Computed values

- KCrS₂ (P3̄m1, No. 164): HSEsol net spin moment 0.75 μB per atom
- Fe₄Pd₄Ni (001) surface (I4/mmm, No. 139), 5.4 Å thick: HISS net spin moment 1.76 μB per atom
- LaNiO₆I (112̄0) surface (P312, No. 149), 5.2 Å thick: r2SCAN+rVV10 net spin moment 0.22 μB per atom
- RbErO₂ (112̄0) surface (R3̄m, No. 166), 5.2 Å thick: r²SCAN net spin moment 0.75 μB per atom
- Mn₂GeSe₄ (101) surface (I4̄2m, No. 121), 10.1 Å thick: GGA-PBEsol (remark: not the ground state) net spin moment 1.43 μB per atom
- PbFCl-type DyOCl: PBEsol+U net spin moment 1.67 μB per atom [measured: saturation moment per atom 3.067 μB (tetragonal PbFCl-type, single crystal, in a saturating field, along a, 2 K, magnetometry)]
- FeCo₄ (0001) surface (R3̄m, No. 166), 8.0 Å thick: GGA-PBEsol net spin moment 1.98 μB per atom
- RbK2OsO4 (I-4m2): r2SCAN+rVV10 net spin moment 0.12 μB per atom
- Fe₆Ga (0001) surface (R3̄m, No. 166), 17.1 Å thick: r²SCAN net spin moment 2.25 μB per atom
- HoFe₃C₂ (P6/mmm, No. 191): mBEEF net spin moment 0.96 μB per atom
- CoPtNi5 (R3m): r²SCAN net spin moment 0.83 μB per atom
- Mn₂Pd₃Au₆ (C2/m, No. 12): WC net spin moment 0.79 μB per atom
- Fe₈Pt₄NiPd (Amm2, No. 38): r²SCAN net spin moment 1.74 μB per atom
- Mn₂ZrGe₂ (100) surface (I4/mmm, No. 139), 3.8 Å thick: GGA-PBEsol (remark: doubtful: this method may have relaxed the cell to another structure than the given one) net spin moment 0.95 μB per atom
- MoTlOCl₄ (C2, No. 5), nanosheet, number of layers: 1: DFT-LDA (remark: doubtful) net spin moment 0.13 μB per atom
- CoFe2Se4 (C2/m), (010) surface, 5.2 Å film: BEEF-vdW net spin moment 0.54 μB per atom